{"formula": "HfTi", "sg": "Pmma", "xc": "GGA-PBEsol", "N(E) within ~0.2 eV of EF [states/eV per atom]": 1.095, "mean carrier speed at the Fermi energy [10⁵ m/s]": 2.654, "polarization-averaged intraband plasma energy [eV]": 3.874, "direction-averaged resistivity scaling figure of merit (ρ0λ) [10⁻¹⁶ Ω m²]": 12.58}
{"formula": "CuW4", "sg": "I4/m", "xc": "MS-PBEl", "remark": "doubtful: the average over energy may be far from the value at the Fermi level itself, and can even change the other way", "N(E) within ~0.2 eV of EF [states/eV per atom]": 0.701}
{"formula": "Ga2ZnSiP4", "sg": "I-42m", "xc": "r²SCAN", "Γ-point frequency of the computational cell's topmost phonon branch [cm-1]": 473.3}
{"formula": "Zn2HgCdSe3Te", "sg": "P1", "xc": "GGA-PBEsol", "compression modulus [GPa]": 54}
{"formula": "alpha-B", "sg": "R-3m", "case": "[11-20] axis strained uniaxially by -0.75%", "xc": "TPSS", "theoretical lowest direct bandgap [eV]": 1.891, "experiment": "B (amorphous): smallest direct gap 2.08 eV (298 K, onset of direct absorption, tentative assignment, 0.37 um film, optical absorption)"}
{"formula": "InTaO4", "sg": "Cmmm", "case": "+3% shear strain between [010] and [100]", "xc": "r²SCAN", "remark": "without LO-TO splitting", "highest phonon wavenumber at q = 0 (without LO–TO splitting) [cm-1]": 811, "experiment": "unstrained InTaO4 (P2/c): highest zone-centre phonon 829 cm⁻¹ (powder, Raman scattering)"}
{"formula": "ZrHf3", "sg": "Pm-3m", "xc": "GGA-PBEsol", "resistivity ρ at 300 K [uOhm cm]": 31.0}
{"formula": "WTiCrN3", "sg": "P3m1", "xc": "optB88-vdW", "formation energy per atom [eV atom⁻¹]": -0.96}